First-principles data

## AgCuO2 [P63/mmc]
r2SCAN+U results
average volume per atom: 11.7 Å³ per atom
experimental value: AgCuO2 (R-3m): volume 12.39 Å³/atom (diffraction)

## HoNiGa2 [Cmcm]
r2SCAN results
average volume per atom: 16.8 Å³ per atom

## Ga7Ag2Ca3 [R-3m, rhombohedral]
r2SCAN results
average volume per atom: 19.7 Å³ per atom

## CoMnScGe2 [I-4m2, tetragonal]
r2SCAN results
average volume per atom: 15.4 Å³ per atom

## LuTl2LiBr6 [P21/c, monoclinic]
r2SCAN+rVV10 results
average volume per atom: 29.8 Å³ per atom

## Co7Ni5 [Pmm2]
r2SCAN results
average volume per atom: 10.6 Å³ per atom

## ZnNi6P [R-3m, rhombohedral]
r2SCAN results
average volume per atom: 10.8 Å³ per atom

## PuUTl2Br8 [P2/m, monoclinic]
r2SCAN+U results
average volume per atom: 39.8 Å³ per atom

## TiRhIrSn [I-4m2]
r2SCAN results
average volume per atom: 15.6 Å³ per atom

## neptunium trioxide [I4/mcm, tetragonal]
r2SCAN+U results
average volume per atom: 18.0 Å³ per atom

## Al11Mg [P6/mmm, hexagonal]
r2SCAN results
average volume per atom: 16.8 Å³ per atom

## MnCe2BaN4 [Cmcm, orthorhombic]
r2SCAN results
average volume per atom: 16.4 Å³ per atom

## Sr2PdGe2 [C2/m]
r2SCAN results
average volume per atom: 25.9 Å³ per atom

## Mo4WV3 [P4/mmm, tetragonal]
r2SCAN results
average volume per atom: 14.7 Å³ per atom

## A-site-ordered perovskite Ru4Cu3PrO12
r2SCAN results
average volume per atom: 10.4 Å³ per atom

## Na2HfReO6 [I4/m]
r2SCAN results
average volume per atom: 11.9 Å³ per atom

## EuAsO3 [P21/m, monoclinic]
r2SCAN results
average volume per atom: 13.6 Å³ per atom

## La3CoSiS7 [P63]
r2SCAN results
average volume per atom: 22.2 Å³ per atom

## CrTi2 [I4/mmm, tetragonal]
r2SCAN results
average volume per atom: 16.4 Å³ per atom

## ScCoNi2Ga4 [R-3m]
r2SCAN results
average volume per atom: 14.2 Å³ per atom

## SnPtPr [Pnma, orthorhombic]
r2SCAN results
average volume per atom: 23.6 Å³ per atom

## UY2Li3S6 [C2/m, monoclinic]
r2SCAN results
average volume per atom: 20.9 Å³ per atom

## Fe5Ti3B2 [P4/mbm, tetragonal]
r2SCAN results
average volume per atom: 10.9 Å³ per atom

## Pa2CI2 [P-3m1, trigonal]
r2SCAN+rVV10 results
average volume per atom: 26.1 Å³ per atom